SevenNet-l3i5 (machine-learned potential) run on Na2Nb2O3S3 (#146) finished: softest optical mode frequency at q = 0 (negative if unstable) = -44.29 cm^-1
WC run on tin antimonide (SnSb) (#123), +1.5% uniaxial strain along [110], other dimensions held finished: softest optical mode frequency at q = 0 (negative if unstable) = 21.06 cm^-1
SevenNet-l3i5 (machine-learned potential) run on Co3Pt (#221), at 20 GPa finished: softest optical mode frequency at q = 0 (negative if unstable) = 48.45 cm^-1
SevenNet-l3i5 (machine-learned potential) run on InGa2SbN4 (#111) finished: softest optical mode frequency at q = 0 (negative if unstable) = 110.5 cm^-1
MACE-MPA-0 (machine-learned potential) run on PtNi3SiGe3 (#6) finished: softest optical mode frequency at q = 0 (negative if unstable) = 79.79 cm^-1
DFT-LDA run on WC-type tungsten mononitride, -1.6% uniaxial strain along [1-100] finished: softest optical mode frequency at q = 0 (negative if unstable) = 494.4 cm^-1
Stillinger-Weber (force field) run on Hg2STe (P3m1) finished: softest optical mode frequency at q = 0 (negative if unstable) = 45.11 cm^-1
SevenNet-l3i5 (machine-learned potential) run on FeAu2Ni (P4/mmm) (remark: doubtful: it relaxed to a cell whose proportions differ from the given one's by over 8%) finished: softest optical mode frequency at q = 0 (negative if unstable) = 60.30 cm^-1
DFT (PBEsol) run on 4H-SiC (P63mc), -3% biaxial strain in the (0001) plane finished: softest optical mode frequency at q = 0 (negative if unstable) = 186.9 cm^-1, average high-frequency dielectric constant = 7.131 [measured: unstrained SiC (4-layer polytype, P63mc): electronic permittivity 6.78 (along c, fit to measured refractive indices)]
SevenNet-0 (machine-learned potential) run on AgAu2In (F-43m) finished: softest optical mode frequency at q = 0 (negative if unstable) = 58.21 cm^-1
MACE-MPA-0 (machine-learned potential) run on SrGdCuO4 (I4mm) finished: softest optical mode frequency at q = 0 (negative if unstable) = 31.04 cm^-1
DFT (PBEsol) run on gray As (R-3m) finished: softest optical mode frequency at q = 0 (negative if unstable) = 164.3 cm^-1